Simulation summary

HgO (P3221) | DFT-r2SCAN | static permittivity: 9.7; vs expt.: HgO (yellow, Pnma): static permittivity = 9.4 (298 K, at 100 kHz)
Mg4Sb2O (I4/mmm) | DFT (LDA) | bulk modulus: 71 GPa
β-Ga2O3 (C2/m), -1.5% biaxial strain in the (010) plane | vdW-DF-cx | volume: 10.6 Å³/atom; vs expt.: unstrained Ga2O3 (C2/m): volume = 10.44 Å³/atom (273 K, diffraction)
TiKF2Cl2 (P4/mmm) | r²SCAN+SOC | density of states within about 0.4 eV of the Fermi level: 0.359 states/eV per atom | largest spin moment on one atom: 0.903 μB | largest orbital moment on one atom, in size: 0.027 μB
Ag5ScSr (I-4m2) | DFT-r2SCAN | energy of formation: -0.16 eV/atom
GaPdRuZr (I-4m2) | DFT-PBEsol | lowest optical phonon at the zone centre (negative if imaginary): 137.5 cm⁻¹ | resistivity from phonons at 300 K (in the basal plane): 85.70 μΩ cm | resistivity from phonons at 300 K (along c): 6.305 μΩ cm | electron-phonon coupling constant λ: 0.257 | electrons' mean free path at 300 K: 9.989 nm
Ag2RbFrTe2 (P-3m1), under 1.5 GPa | DFT-HSE06 | calculated band gap: 1.34 eV
InNaTe2 (I-42d) | DFT-r2SCAN | lowest optical phonon at the zone centre (negative if imaginary): 33.96 cm⁻¹
InRu3Zr2 (P4/mmm) | r²SCAN+rVV10 | density of states within about 0.2 eV of the Fermi level: 0.374 states/eV per atom
Sn3Ge3Pb2 (R3m) | DFT-PBEsol | energy of formation: 0.15 eV/atom
CuKSe (Cmcm), lattice parameters set to KCuS values | HSE03 | calculated band gap: 2.47 eV
CuSr2O2Cl (R-3m) | DFT (LDA) | lowest optical phonon at the zone centre (negative if imaginary): 61.33 cm⁻¹
Al2InB2N5 (Imm2), +1.5% strain applied along the [001] axis | DFT-PBEsol | lowest optical phonon at the zone centre (negative if imaginary): 131.5 cm⁻¹
Cs2MoF5 (P4/mmm), +0.75% biaxial strain in the (001) plane | DFT-r2SCAN (remark: not the ground state) | net moment: 0.38 μB/atom
In2Cu2Co2TiZr (P-4m2), -0.8% (110) biaxial strain | PET-MAD-S 1.6 (machine-learned potential) (remark: without LO-TO splitting) | top optical phonon: 235 cm-1
Al4N3P (P-43m), +0.75% biaxial strain in the (001) plane | DFT (LDA) | energy relative to the unstrained cell: 0.855 meV/atom | mean in-plane stress, positive in tension: 1.594 GPa